GGA-PBEsol gives an Al-for-Si substitution (Al_Si) in Ir1 Mo1 Si1 (No. 62) (1 out of 8) a density of electronic states g(E) within roughly 0.4 eV on either side of the Fermi level of 0.728 states/eV per atom.

BLYP predicts that a Pt-for-Ni substitution (Pt_Ni) in Heusler LiNi2Ge (1 out of 16) has a density of electronic states g(E) within roughly 0.4 eV on either side of the Fermi level of 0.569 states/eV per atom.

r²SCAN+rVV10+SOC predicts that a Ga-for-Al substitution (Ga_Al) (site 2 of 3) in Al6 Fe1 (No. 63) (1 out of 24) has a density of electronic states g(E) within roughly 0.4 eV on either side of the Fermi level of 0.312 states/eV per atom.

HSE gives a neutral Nb-site vacancy (V_Nb) in Hf5 N6 Nb1 (No. 187) (supercell of 48 atoms) a density of electronic states g(E) within roughly 0.4 eV on either side of the Fermi level of 0.211 states/eV per atom.

r²SCAN gives a neutral Pt-on-Ti antisite (15-fold site) in Ti5Pt3 (P63/mcm) (32-atom cell) a density of electronic states g(E) within roughly 0.4 eV on either side of the Fermi level of 0.964 states/eV per atom.

TM gives a Pd-for-Ir substitution (Pd_Ir) in Ir3 V1 (No. 221) (1 out of 24) a density of electronic states g(E) within roughly 0.4 eV on either side of the Fermi level of 0.644 states/eV per atom.

HSE gives a neutral Be vacancy (14-fold site) in Be12Nb (I4/mmm) (52-atom cell) a density of electronic states g(E) within roughly 0.4 eV on either side of the Fermi level of 0.180 states/eV per atom.

HSE predicts that a Si-for-Ga substitution (Si_Ga) (site 2 of 5) in As1 Ga5 In1 N5 (No. 8) (1 out of 15) has a density of electronic states g(E) within roughly 0.4 eV on either side of the Fermi level of 0.055 states/eV per atom.

HSE predicts that Al4 Co2 Sc3 (No. 174) has a density of electronic states g(E) within roughly 0.4 eV on either side of the Fermi level of 0.323 states/eV per atom, a spin polarisation of the electronic states near the Fermi level of -8.52 % and a highest spin magnetic moment among all atomic sites of 1.244 Bohr magnetons.

SG4 predicts that Al4 Cu4 Mo3 (No. 8) has a density of electronic states g(E) within roughly 0.4 eV on either side of the Fermi level of 0.526 states/eV per atom.

LDA predicts that Ag substituting for In in InTe (Fm-3m) (1 in 16) has a density of electronic states g(E) within roughly 0.4 eV on either side of the Fermi level of 0.411 states/eV per atom.

r²SCAN predicts that Ir2 Mo1 Ni6 Rh6 W1 (No. 121) has a density of electronic states g(E) within roughly 0.4 eV on either side of the Fermi level of 1.054 states/eV per atom, a spin polarisation of the electronic states near the Fermi level of -21.46 %, a highest spin magnetic moment among all atomic sites of 0.733 Bohr magnetons and a ΔE_mix vs. P-4m2 MoIrRh3Ni3 and P-4m2 WIrRh3Ni3 of -9.633 meV atom⁻¹.

HSE predicts that a neutral Y antisite on the Sc site (Y_Sc) in Sc4 Y1 (No. 12) (supercell of 30 atoms) has a density of electronic states g(E) within roughly 0.4 eV on either side of the Fermi level of 1.421 states/eV per atom.

r²SCAN predicts that lanthanum vanadite (LaVO3) (No. 167) (remark: not the ground state) has a density of electronic states g(E) within roughly 0.4 eV on either side of the Fermi level of 0.454 states/eV per atom, a spin polarisation of the electronic states near the Fermi level of 100 % and a highest spin magnetic moment among all atomic sites of 1.593 Bohr magnetons. As measured, LaVO3 (distorted perovskite, Pnma) has an ordered moment of 1.3 μB (for V, neutron scattering).

rMS-RPBEl gives a neutral Al antisite on the As site (Al_As) (next to 4 Ga) in Al1 As2 Ga3 N2 (No. 6) (supercell of 32 atoms) a density of electronic states g(E) within roughly 0.4 eV on either side of the Fermi level of 0.099 states/eV per atom.

r²SCAN gives a neutral W-site vacancy (V_W) (site 1 of 3) in Nb1 Ta1 W6 (No. 123) (supercell of 32 atoms) a density of electronic states g(E) within roughly 0.4 eV on either side of the Fermi level of 0.567 states/eV per atom.

HSEsol predicts that a Ti-for-Hf substitution (Ti_Hf) (site 3 of 4) in C2 Hf7 N5 (No. 139) (7.14% Ti doping) (remark: doubtful) has a density of electronic states g(E) within roughly 0.4 eV on either side of the Fermi level of 0.210 states/eV per atom.

GGA-PBEsol predicts that Hg1 Pb3 Se6 Sn2 (No. 12) has a density of electronic states g(E) within roughly 0.4 eV on either side of the Fermi level of 0.210 states/eV per atom.

HSE predicts that a neutral Zn-site vacancy (V_Zn) (next to 4 Ni and 8 Zn) in Au1 Ni1 Zn6 (No. 123) (supercell of 32 atoms) has a density of electronic states g(E) within roughly 0.4 eV on either side of the Fermi level of 0.234 states/eV per atom.

HISS gives a Si-for-As substitution (Si_As) in As1 Ga1 Ni5 (No. 123) (1 out of 4) a density of electronic states g(E) within roughly 0.4 eV on either side of the Fermi level of 0.202 states/eV per atom.

AM05 gives a neutral Ti vacancy (15-fold site) in Ti3AlO (Cmcm) (30-atom cell) a density of electronic states g(E) within roughly 0.4 eV on either side of the Fermi level of 0.647 states/eV per atom.

GGA-PBEsol predicts that a neutral Pt vacancy (site 1 of 5) in Sc3HfPt12 (P4/mmm) (32-atom cell) has a density of electronic states g(E) within roughly 0.4 eV on either side of the Fermi level of 0.540 states/eV per atom.

optB88-vdW predicts that an Au-for-Ni substitution (Au_Ni) in Ca1 Ga4 Ni1 (No. 51) (1 out of 4) has a density of electronic states g(E) within roughly 0.4 eV on either side of the Fermi level of 0.346 states/eV per atom.

HSE predicts that Cu1 Mg1 Sb1 (No. 36) has a density of electronic states g(E) within roughly 0.4 eV on either side of the Fermi level of 0.084 states/eV per atom.

r²SCAN gives C1 N2 Ti1 Zr2 (No. 156) a density of electronic states g(E) within roughly 0.4 eV on either side of the Fermi level of 0.307 states/eV per atom.

AM05 gives awaruite (Ni3Fe) a density of electronic states g(E) within roughly 0.4 eV on either side of the Fermi level of 0.905 states/eV per atom, a spin polarisation of the electronic states near the Fermi level of -60.88 % and a highest spin magnetic moment among all atomic sites of 2.834 Bohr magnetons. In the lab, it shows an ordered moment of 3 μB (for Fe, ordered alloy, approximate value, neutron scattering).

r²SCAN+SOC gives Sn substituting for Ti (14-fold site) in Ti6In2N (P4/mmm) (16.7% Sn) a density of electronic states g(E) within roughly 0.4 eV on either side of the Fermi level of 0.987 states/eV per atom.

AM05 gives a neutral Mg antisite on the Ni site (Mg_Ni) in C15b MgLaNi4 (supercell of 24 atoms) a density of electronic states g(E) within roughly 0.4 eV on either side of the Fermi level of 0.780 states/eV per atom.

GGA-PBEsol predicts that a neutral Al vacancy in RuCo2NiAl4 (P4/mmm) (32-atom cell) (remark: doubtful: the average over energy may be far from the value at the Fermi level itself, and can even change the other way) has a density of electronic states g(E) within roughly 0.4 eV on either side of the Fermi level of 0.582 states/eV per atom.

MS-B86bl predicts that Bi4 Mg1 Rh2 (No. 166) has a density of electronic states g(E) within roughly 0.4 eV on either side of the Fermi level of 0.520 states/eV per atom.

HSE gives Hf2Zr5NbN8 (P2/m) a density of electronic states g(E) within roughly 0.4 eV on either side of the Fermi level of 0.263 states/eV per atom.

r²SCAN gives Co1 P2 Sr1 V1 (No. 119) a density of electronic states g(E) within roughly 0.4 eV on either side of the Fermi level of 0.588 states/eV per atom, a spin polarisation of the electronic states near the Fermi level of -12.12 % and a highest spin magnetic moment among all atomic sites of 1.252 Bohr magnetons.